DFT results

Calculations on thallium gallium telluride (I4/mcm, #140) with PET-MAD-S 1.6 (machine-learned potential) yield a ΔH_f of -0.5 eV/atom.
Calculations on ordered AlP0.5As0.5 (Pmn2_1, #31) with PBEsol yield a ΔH_f of -0.5 eV/atom.
Calculations on Hf4Ru5In (P4/mmm) with r²SCAN yield an electronic density of states near the Fermi level (within about 0.2 eV) of 0.211 states/eV per atom, a G_H of 104.1 GPa, a Young's modulus E in the Hill approximation of 266.7 GPa, a c11 of 382.6 GPa, a c12 of 120.2 GPa and a c13 of 115.0 GPa.
Calculations on CdIn2Se4 (P-42m) (on the lattice of MgIn2Se4) with r²SCAN yield a G_H of 17.33 GPa, a Young's modulus E in the Hill approximation of 45.12 GPa, a c11 of 53.31 GPa, a c12 of 36.84 GPa and a c13 of 29.05 GPa.
Calculations on Al3TiZr4 (Fmmm, #69) with optPBE-vdW (remark: doubtful) yield a ΔH_f of -0.3 eV/atom.
With rMS-RPBEl, we obtain for Ta2LaSi2 (I4/mmm, #139) a ΔH_f of -0.6 eV/atom.
Calculations on HgSrBaSi (F-43m, #216) with r²SCAN yield a K_0 of 35 GPa.
Calculations on AlNiTcTi (F-43m, #216) (lattice fixed to that of TiTcPtAl) with sX-LDA (remark: doubtful) yield a highest spin magnetic moment among all atomic sites of 1.483 μ_B.
With PET-OMat-S (machine-learned potential), we obtain for CuNiCo (P3m1, #156) a volume of 11 Å3/atom.
Measurements on Sr2CrO4 (Pna21) find a volume of 14.80 Å³/atom (diffraction). With PBEsol, we obtain for alpha-Sr2CrO4 (I4/mmm) (spins parallel) a volume of 13 Å3/atom.
With PBEsol, we obtain for FePt6Zn (P4/mmm) a ΔH_f of -0.3 eV/atom.
With rev-vdW-DF2, we obtain for Al3AsSeS2 (Cm, #8) a volume of 21 Å3/atom.
With PET-OMAD-S (machine-learned potential), we obtain for Ti4C3Pb (R-3m, #166) a G_H of 85.32 GPa, a Young's modulus E in the Hill approximation of 217.0 GPa, a c11 of 326.6 GPa, a c12 of 98.36 GPa, a c13 of 80.55 GPa and a c33 of 263.2 GPa.
Calculations on Sc4SbTe4 (C2/m, #12) (-2% uniaxial deformation along [001]) with PET-OMAD-S (machine-learned potential) yield an E(ε) − E(0) of 1.912 meV/atom and a σ (uniaxial, tension positive) of -1.149 GPa.
Calculations on C9H7As3 (P-1, #2) with rVV10 yield a lowest zone-centre optic mode frequency (negative when imaginary) of 24.22 1/cm.
Calculations on NiFe3 (R-3m) with PBEsol yield an electronic density of states near the Fermi level (within about 0.2 eV) of 1.001 states/eV per atom, a Fermi-surface average of v_F of 2.977 10⁵ m/s, a spin polarisation of the electronic states near the Fermi level of -42.37 % and a highest spin magnetic moment among all atomic sites of 2.458 μ_B.